ScSbO$_4$ (Cmmm), uniaxial strain ε = -0.8% along [010] | RS-DDH | computed electronic band gap: 3.85 eV
HfPt2Ni (P4/mmm) | GAM (remark: without LO-TO splitting) | highest phonon wavenumber at q = 0 (without LO–TO splitting): 205 cm^-1
PbGeAs2 (I-42d) | DFT-PBEsol (remark: doubtful: the cell is unstable against strain in DFT) | elastic constant C$_{11}$: 103.1 GPa | elastic constant C$_{12}$: 58.66 GPa | elastic constant C$_{13}$: 35.42 GPa | elastic constant C$_{33}$: 33.05 GPa | elastic constant C$_{44}$: 10.62 GPa
Al$_4$CuMo$_3$ (P4/mmm) | LDA (VWN) | computed electronic band gap: 0.00 eV
PtRhY (Imma), constrained to the LaRhPt lattice | DFT (r2SCAN) | room-temperature resistivity: 51.5 micro-ohm cm
AgAu (P$\bar{6}$m2) | PET-OMAD-S (machine-learned potential) | mean atomic volume: 16.8 Å3/atom
NiAu2In (P4/mmm) | WC | near-Fermi-level density of states (DOS, window half-width ≈ 0.2 eV): 0.587 states/eV per atom | average v$_F$: 5.727 10⁵ m/s
Zn$_2$HgTe$_3$ (P3m1), shear strain of +2.4% between the [1$\bar{1}$00] and [11$\bar{2}$0] directions | DD-PBE0 | computed minimum direct band gap: 0.710 eV
antiperovskite Sr$_3$NBi | DFT-PBEsol | mean atomic volume: 27.8 Å3/atom
HfAl$_2$MgO$_6$ (R3), constrained to the MgSc$_2$HfO$_6$ lattice | DFT-PBEsol (remark: without LO-TO splitting) | highest phonon wavenumber at q = 0 (without LO–TO splitting): 589 cm^-1
GaIn$_3$Mg$_2$O$_8$ (R$\bar{3}$m) | optB88-vdW (remark: doubtful: it includes the strain energy of another functional's geometry) | formation energy: -2.12 eV per atom
Sn$_3$Se$_4$Te$_2$ (P3m1), under an applied pressure of 2 GPa | rVV10 (remark: doubtful: it relaxed to a cell whose proportions differ from the given one's by over 8%) | lowest optical phonon frequency at Γ (imaginary shown as negative): 19.67 cm^-1
Fe6Pt4NiPd (I4/mmm) | EAM (force field) | transverse wave speed c$_T$ in a polycrystalline solid: 1.937 km/s | Debye temperature from elastic constants: 278.6 K
Pt4Pd6LiAu (I4/mmm) | MACE-MPA-0 (machine-learned potential) | formation energy: -0.13 eV per atom
Rh$_2$Ta (Cmmm) | HSEsol+SOC | mean atomic volume: 14.4 Å3/atom
SrTa2O6 (C2/m) | AM05 (remark: doubtful: it includes the strain energy of another functional's geometry) | formation energy: -2.94 eV per atom
Zn$_2$Cd$_2$LaBa (P$\bar{3}$m1) | PET-OMAD-S (machine-learned potential) | bulk modulus B$_0$: 38 GPa
Fe4Sn3 (I4/mmm) | r²SCAN+rVV10 | magnetization M: 1.51 Bohr magnetons per atom
W3Mo5 (P-4m2) | EAM (force field) | Hill shear modulus: 135.2 GPa | Young's modulus (Voigt–Reuss–Hill average): 352.2 GPa | elastic constant C$_{11}$: 476.0 GPa | elastic constant C$_{12}$: 219.4 GPa | elastic constant C$_{13}$: 200.0 GPa | elastic constant C$_{33}$: 489.4 GPa
Mn$_2$GeSe$_4$ (I$\bar{4}$2m) | DFT (r2SCAN) (remark: doubtful: it relaxed to a cell whose proportions differ from the given one's by over 8%) | aggregate compressional wave velocity V$_P$: 3.312 km/s | transverse wave speed c$_T$ in a polycrystalline solid: 1.729 km/s | Debye temperature from elastic constants: 193.4 K
MoTa$_2$ZrSi$_2$ (Cm) | DFT (r2SCAN) | formation energy: -0.55 eV per atom
BSiGeP (Cc) | MS-PBEl | formation energy: -0.10 eV per atom
Pt3TeSSe4 (No. 8) | DFT (LDA) | near-Fermi-level density of states (DOS, window half-width ≈ 0.4 eV): 0.291 states/eV per atom
LuCsO$_2$ (P6$_3$/mmc), constrained to the RbLuO$_2$ lattice | r²SCAN+D3(BJ)-ATM | static k value: 13.2
AlPtRuTi (P4mm) | vdW-DF-cx | near-Fermi-level density of states (DOS, window half-width ≈ 0.2 eV): 0.467 states/eV per atom | average v$_F$: 3.172 10⁵ m/s
LiI (P-3m1), +0.5% uniaxial strain along [1-100] | HSE06+D3 | average transverse strain: -0.240 %
Ba$_4$N$_2$FI (R$\bar{3}$m) | DFT (LDA) | mean atomic volume: 25.3 Å3/atom
ZnAl2O4 spinel (Fd-3m), -0.75% uniaxial strain along [111] | optB86b-vdW | mean atomic volume: 9.6 Å3/atom [expt.: unstrained ZnAl2O4 (Fd-3m): volume 9.46 Å³/atom (diffraction)]
AlGa$_2$InAs$_4$ (Pmm2) | SevenNet-0 (machine-learned potential) | lowest optical phonon frequency at Γ (imaginary shown as negative): 52.62 cm^-1
Al$_2$La$_2$Y (Cmmm) | DFT-PBEsol | formation energy: -0.19 eV per atom
ordered Sn$_{0.1}$Si$_{0.4}$Ge$_{0.5}$ (Imm2) | DFT (LDA) (remark: doubtful: the gap is so narrow that the bands may be inverted) | m$_e$*: 0.26 m_e
SnTiBa$_2$O$_6$ (Fm$\bar{3}$m) | hybrid DFT (HSE06) | computed electronic band gap: 4.48 eV